First-principles data

PBEsol gives TlVS2O8 [C2/m] a volume of 14.4 Å³/atom.

EV93 gives trigonal C3N3Nb5Ti [P3m1] a magnetic moment of 0.07 μB/atom.

r2SCAN predicts that Zr8Co2N [C2/m] (-1.2% uniaxial strain along [010]) (remark: doubtful: the average over energy may be far from the value at the Fermi level itself, and can even change the other way) has a density of states within about 0.4 eV of the Fermi level of 0.887 states/eV per atom.

r2SCAN+rVV10 gives Sb2Te3 [R-3c] (remark: doubtful: it includes the strain energy of another functional's geometry) a formation energy of -0.01 eV/atom. In experiments on Sb2Te3 (R-3m), the formation enthalpy is -58.9 kJ/mol (at 298 K, by electromotive force measurements).

PET-OMAD-S (machine-learned potential) gives cubic Ir7Pb6Y4 [Im-3m] a shear modulus (Hill average) of 64.18 GPa, a Young's modulus (Hill average) of 165.9 GPa, an elastic constant C11 of 219.6 GPa, an elastic constant C12 of 89.78 GPa, an elastic constant C44 of 63.69 GPa and a Poisson's ratio (Hill average) of 0.292.

PET-OMAD-S+D3(BJ) (machine-learned potential) predicts that monoclinic S10SnZr4 [C2/m] (remark: without LO-TO splitting) has a highest zone-center phonon of 341 cm-1.

r2SCAN predicts that Ag2HgSnSTe3 [Cm] (-1.6% biaxial strain in the (010) plane) has an energy relative to the unstrained cell of 3.204 meV/atom and a mean in-plane stress, positive in tension of -1.002 GPa.

optPBE-vdW gives C10H6N2O4 [P-1] a volume of 10.3 Å³/atom. Measurements on C10H6N2O4 (P-1) find a volume of 10.78 Å³/atom (diffraction).

PBEsol gives tetragonal LaNiRhSn2 [P4/nmm] (-1.5% (001) biaxial strain) an energy relative to the unstrained cell of 4.364 meV/atom and a mean in-plane stress, positive in tension of -2.324 GPa.

HSE06 predicts that rhombohedral Pb4S7Sn3 [R3m] has a theoretical smallest direct gap of 0.312 eV.

r2SCAN predicts that tetragonal Fe2Se4Sr [I4/m] (+2.4% (001) biaxial strain) has a magnetic moment of 0.86 μB/atom.

PBEsol predicts that orthorhombic Au2YZn5 [Immm] (+1.5% (001) biaxial strain) has a density of states within about 0.2 eV of the Fermi level of 0.367 states/eV per atom, an energy relative to the unstrained cell of 2.424 meV/atom and a mean in-plane stress, positive in tension of 1.516 GPa.

PET-OMat-S (machine-learned potential) gives AlV3C2N2 [P-6m2] a formation energy of -0.56 eV/atom.

r2SCAN predicts that orthorhombic CdGaMgTi [Pmmm] (fixed MgTiZnGa cell) has a transverse speed of sound in a polycrystal of 3.275 km/s and an elastic Debye temperature of 430.8 K.

HSE06 predicts that Mg8SeTe7 [Pmm2] (+4.5% uniaxial strain along [010], other dimensions held) has an electron effective mass of 0.19 m_e.

rev-vdW-DF2 predicts that SiBi4Te7 [P-3m1] has a formation energy of -0.15 eV/atom.

r2SCAN predicts that Ba2Li2STeF2 [P4mm] (remark: doubtful) has a hole mass (harmonic mean over directions) of 0.796 m_e.

PET-OMAD-S (machine-learned potential) gives Hg2Cd3S3Te2 [R3m] (remark: without LO-TO splitting) a highest zone-center phonon of 284 cm-1.

PBEsol gives Y4HfNi5 [P4/mmm] a density of states within about 0.2 eV of the Fermi level of 0.740 states/eV per atom.

PBEsol predicts that tetragonal ordered W0.75Mo0.25O3 [I4mm] (remark: doubtful) has an electron effective mass of 0.23 m_e.

LDA predicts that rhombohedral BiIn2Se [R-3m] (fixed In2BiTe cell) has a bulk modulus of 38 GPa.

HSE06+D3 predicts that monoclinic benzene (C6H6) (-1.5% (001) biaxial strain) has a theoretical smallest direct gap of 5.482 eV, an energy relative to the unstrained cell of 0.334 meV/atom and a mean in-plane stress, positive in tension of -0.186 GPa.

HSE06 gives tetragonal CuNiO2 [I4122] (+1% (100) biaxial strain) a density of states within about 0.2 eV of the Fermi level of 0.356 states/eV per atom, an energy relative to the unstrained cell of 1.104 meV/atom and a mean in-plane stress, positive in tension of 2.029 GPa.

r2SCAN gives tetragonal ordered In4.5Ga0.5Pb [P4/mmm] (+1% (010) biaxial strain) a density of states within about 0.4 eV of the Fermi level of 0.466 states/eV per atom.